Simulation summary

Crystal  Space group  Case  Functional  Remark  Result  observed
wurtzite InSb  No. 186  (10-10) face, t_film = 4.0 Å  DFT (PBEsol)  -  electron affinity 3.73 eV  InSb (zincblende, F-43m): electron affinity 4.69 eV (300 K)
L12 Ni3Si  -  (111) face, t_film = 10.0 Å  DFT (PBE)  -  density of states within about 0.2 eV of the Fermi level 0.953 states/eV per atom  -
GeSiN2O  No. 8  -  MACE-MPA-0+D3(BJ) (machine-learned potential)  -  energy of formation -1.24 eV per atom  -
Ti3Cr3S  No. 8  (010) face, t_film = 3.8 Å  DFT (PBE)  doubtful  density of states within about 0.2 eV of the Fermi level 1.569 states/eV per atom  -
rhombohedral Bi  -  (11-20) face, t_film = 4.6 Å  DFT-LDA  -  work function 4.32 eV  Bi (A7, R-3m): work function 4.28 eV (thermionic)
Sb2Te3  No. 166  two-dimensional (2D) nanosheet, 1L nanosheet  DFT (r2SCAN)  doubtful: it includes the strain energy of another functional's geometry  energy of formation -0.11 eV per atom  -
In6P3Sb2As  No. 157  -  PET-OMAD-S+D3(BJ) (machine-learned potential)  -  longitudinal speed of sound in a polycrystal 4.011 km/s; transverse speed of sound in a polycrystal 2.036 km/s; elastic Debye temperature 224.3 K  -
TaVN2  No. 187  (11-20) face, t_film = 8.6 Å  DFT (PBE)  -  surface energy 2.92 J/m²  -
AuSb2  No. 205  neutral Sb-on-Au antisite defect, 24-atom supercell  DFT (PBE)  -  density of states within about 0.4 eV of the Fermi level 0.391 states/eV per atom  -
ordered Nb0.5Ta0.5VO4  No. 6  -  DFT (r2SCAN)  -  density of states within about 0.4 eV of the Fermi level 0.308 states/eV per atom; spin polarisation near the Fermi level 85.63 %; largest spin moment on one atom 1.847 μB  -
YSc2AlN4  R3m  (11-20) surface, 4.8 Å film  DFT (PBE)  -  mean distance to the nearest neighbour 2.008 Å; distance between the film's outermost nuclei 4.078 Å; shortest distance between two atoms 1.796 Å  -
Cs2RbTaO8  No. 121  As incorporated on the O sublattice (7-fold site), substitution level 1/16  DFT-LDA  -  lattice constant a 7.326 Å; lattice constant c 7.897 Å; mean distance from the doped site to its nearest neighbour 1.835 Å; change in volume per atom 5.856 %  -
Al2NP  No. 166  -  DFT (PBEsol)  -  lowest optical phonon at the zone centre (negative if imaginary) 224.1 cm⁻¹  -
Pt2Ni3  No. 12  -  vdW-DF-cx  -  net moment 0.56 μB per atom  -
CuBS2  No. 122  (110) face, t_film = 7.0 Å  hybrid DFT (HSE06)  -  calculated smallest direct gap 2.624 eV  CuBS2 (I-42d): optical gap 3.61 eV (at an unstated temperature, by diffuse reflectance, on a powder)
ordered In0.2Ga0.4Al0.4As  No. 8  (010) face, t_film = 4.1 Å  DFT-LDA  -  electron affinity 3.78 eV  -
ZrSiC2  No. 160  Al incorporated on the Si sublattice, substitution level 1/7  DFT (PBEsol)  -  calculated widest gap near the Fermi level 0.993 eV; calculated gap between filled and empty levels 0.000 eV  -
MnNiP  P-62m  neutral Mn vacancy, 27-atom cell  DFT (PBE)  -  mean outward shift of the defect site's first shell of neighbours -0.013 Å; largest shift of a host atom 0.050 Å  -
YAlO3  R-3c  (11-20) surface, 5.3 Å film  DFT (PBEsol)  -  electron affinity 2.34 eV  -
BiPd  P63/mmc  (11-20) surface, 8.5 Å film  PET-MAD-S 1.6 (machine-learned potential)  -  surface energy 0.79 J/m²  -
Ga5AlAs6  P3m1  -  DFT (r2SCAN)  -  calculated widest gap near the Fermi level 1.037 eV; calculated gap between filled and empty levels 1.037 eV  -
ScAlO3  No. 161  (11-20) face, t_film = 7.7 Å  DFT (PBE)  -  ionization potential 6.59 eV  -
ordered W0.5Mo0.5Se2  No. 187  neutral W-on-Mo antisite defect, biaxially strained by +0.75% in the (0001) plane, cell of 24 atoms  HSE06@PBE  -  calculated widest gap near the Fermi level 1.247 eV; calculated gap between filled and empty levels 1.247 eV  W0.5Mo0.5Se2 (monolayer, P63/mmc): optical gap 1.63 eV (monolayer, 12 K, photoluminescence)
ZnSnSi2O7  No. 5  Sb incorporated on the Si sublattice, substitution level 1/6  DFT (PBEsol)  -  largest spin moment on one atom 0.138 μB  -